Within rVV10, C4Se6 (P2_1/c) (under 4 GPa pressure) is found to have a volume per atom of 19.2 A^3/atom. Within HSE06, Pt3Cu4 (R3m) is found to have a DOS within ~0.2 eV of EF of 0.320 states/eV per atom. Within HSE06, CsScTe2 (P6_3/mmc) (remark: without LO-TO splitting) is found to have a highest-frequency Γ mode without LO–TO splitting of 249 cm^-1. Within SevenNet-l3i5 (machine-learned potential), Sc2PtPdGa2 (P-6m2) is found to have a volume per atom of 17.5 A^3/atom. Within r2SCAN+D3(BJ), C3H9ClGe (P2_1/m) is found to have a calculated lowest direct bandgap of 6.013 eV. Zr3Ti3Sn2Si (P-62m) was studied in PBEsol, where its DOS within ~0.2 eV of EF equals 0.539 states/eV per atom, its VRH shear modulus G equals 69.79 GPa, its VRH Young's modulus equals 176.6 GPa, its single-crystal elastic constant C11 equals 218.4 GPa, its single-crystal elastic constant C12 equals 74.76 GPa and its single-crystal elastic constant C13 equals 95.79 GPa. Hf2NbGa (Cmcm) was studied in r2SCAN, where its volume per atom equals 18.9 A^3/atom. Within MS-B86bl, K2CdGeSe4 (I-4) is found to have a median photon energy hν for optical transitions of 5.478 eV. HgCdSeTe (Fmm2) was studied in r2SCAN, where its enthalpy of formation equals -0.42 eV atom⁻¹. Within LDA, SrAs2Se3S (P1) (P1 ordering, 59% unlike pairs) (remark: doubtful: it includes the strain energy of another functional's geometry) is found to have an E − E(P1 order, 54% unlike pairs) of 17.13 meV atom⁻¹. C2H8IN (C2/m) (under 3 GPa pressure) was studied in PET-OMAD-S+D3(BJ) (machine-learned potential) (remark: doubtful: it relaxed to a cell whose proportions differ from the given one's by over 8%; without LO-TO splitting), where its highest-frequency Γ mode without LO–TO splitting equals 3048 cm^-1. Within LDA, pyrite-type PbO2 (uniaxial strain ε = +1.5% along [001]) is found to have a volume per atom of 13.1 A^3/atom. As measured, unstrained PbO2 (P42/mnm) has a volume of 13.88 Å³/atom (diffraction). TiAg (Pm-3m) was studied in HSE06, where its calculated band-gap energy equals 0.00 eV. Ca2HgO3 (Immm) was studied in r2SCAN+D3(BJ) (remark: without LO-TO splitting), where its highest-frequency Γ mode without LO–TO splitting equals 403 cm^-1. RuAg2CuO4 (P2/m) (lattice fixed to that of FeAg2CuO4) was studied in PBEsol, where its DOS within ~0.2 eV of EF equals 0.475 states/eV per atom, its DOS spin polarization near EF equals 1.49 % and its maximum local spin moment equals 1.052 μB. Within r2SCAN, MnC18N5H16O4 (P-1) (uniaxial strain ε = +4.5% along [001]) is found to have a maximum local spin moment of 3.645 μB. Fe2Cu4Al5In3 (C2) was studied in PBEsol+DMFT, where its calculated band-gap energy equals 0.00 eV. BeCN2 (I-42d) was studied in PET-OMat-S (machine-learned potential), where its volume per atom equals 9.6 A^3/atom. CoPt3 (I4/mmm) was studied in PBEsol, where its volume per atom equals 14.0 A^3/atom. As measured, CoPt3 (Pm-3m) has a volume of 14.06 Å³/atom (diffraction). Ba2PbTiO6 (Fm-3m) ((001) plane strained biaxially by +1%) was studied in PBEsol, where its calculated band-gap energy equals 1.46 eV. C2N2Te (Cmce) was studied in HSE06+D3, where its calculated band-gap energy equals 4.25 eV. Within PET-MAD-S 1.6 (machine-learned potential), SrMoPO2 (P4/mmm) (under 16 GPa pressure) is found to have a volume per atom of 14.3 A^3/atom. Within HSE06, TiMoTaC3 (P3m1) is found to have a DOS within ~0.2 eV of EF of 0.262 states/eV per atom. Within r2SCAN+D4, LiS2 (Pa-3) is found to have a volume per atom of 18.1 A^3/atom. Within BEEF-vdW, W2Ti3Hf2N7 (R3m) (remark: doubtful: it includes the strain energy of another functional's geometry) is found to have an enthalpy of formation of -1.10 eV atom⁻¹. Mo8Pd (I4/mmm) was studied in r2SCAN, where its volume per atom equals 15.7 A^3/atom. Within r2SCAN, Au2SnSb (P4/mmm) (uniaxial strain ε = -1.6% along [110]) is found to have a volume per atom of 22.9 A^3/atom. Within r2SCAN, V5Se2S2 (C2/m) is found to have a DOS within ~0.2 eV of EF of 0.646 states/eV per atom. Ca2ScBiO6 (Fm-3m) was studied in PBEsol, where its volume per atom equals 13.5 A^3/atom. Within r2SCAN+D3(BJ), Pt3TiTeSe7 (Cm) is found to have a volume per atom of 22.6 A^3/atom. TaNb4N5 (R-3m) was studied in PBEsol, where its calculated band-gap energy equals 0.00 eV. Within SevenNet-0 (machine-learned potential), WNi2Si2 (I4/mmm) is found to have a lowest optical-branch frequency at the BZ center (negative for an imaginary mode) of -30.00 cm^-1.